## Ti2Ag (I4/mmm)
PET-OMAD-S (machine-learned potential) results
enthalpy of formation: -0.1 eV/atom
experiment: formation enthalpy -6.901 kJ/mol (powder, direct synthesis calorimetry)

## YAlInN3 (P3m1)
PET-OMAD-S (machine-learned potential) results
enthalpy of formation: -0.9 eV/atom

## CoNiGeSi (P21/m)
SevenNet-l3i5 (machine-learned potential) results
enthalpy of formation: -0.4 eV/atom

## SrAgAs (P63/mmc)
DFT (LDA) results
enthalpy of formation: -0.8 eV/atom

## α-PbO2-type SnO2 (Pbcn)
DFT (r2SCAN) results
enthalpy of formation: -1.9 eV/atom
experiment: SnO2 (cassiterite, P42/mnm): formation enthalpy -580.74 kJ/mol (298 K)

## Li2CN2 (I4/mmm)
MS2 results
remark: doubtful: it includes the strain energy of another functional's geometry
enthalpy of formation: -0.6 eV/atom

## CsKO (F-43m)
DFT (r2SCAN) results
remark: doubtful: it includes the strain energy of another functional's geometry
enthalpy of formation: -1.1 eV/atom

## TaN (P-62m)
DFT-PBEsol results
enthalpy of formation: -1.4 eV/atom
experiment: TaN (phase not stated): formation enthalpy -58.2 kcal/mol, or -1.26 eV/atom (298 K)

## tetragonal NaTaO3 (P4/mbm)
optB88-vdW results
remark: doubtful: it includes the strain energy of another functional's geometry
enthalpy of formation: -2.9 eV/atom
experiment: NaTaO3 (orthorhombic perovskite, Pnma): formation enthalpy -1378 kJ/mol (powder, 298 K, oxide melt solution calorimetry with thermochemical cycle)

## In2SeS (Pm), nanosheet, 1 ML
DFT (LDA) results
remark: doubtful: it includes the strain energy of another functional's geometry
enthalpy of formation: -0.5 eV/atom

## Cs2SiF6 (Fm-3m)
r2SCAN+rVV10 results
enthalpy of formation: -3.5 eV/atom
experiment: formation enthalpy -2801 kJ/mol (298 K)

## WMoTe4 (Pmn21)
r2SCAN+rVV10 results
remark: doubtful: it includes the strain energy of another functional's geometry
enthalpy of formation: -0.2 eV/atom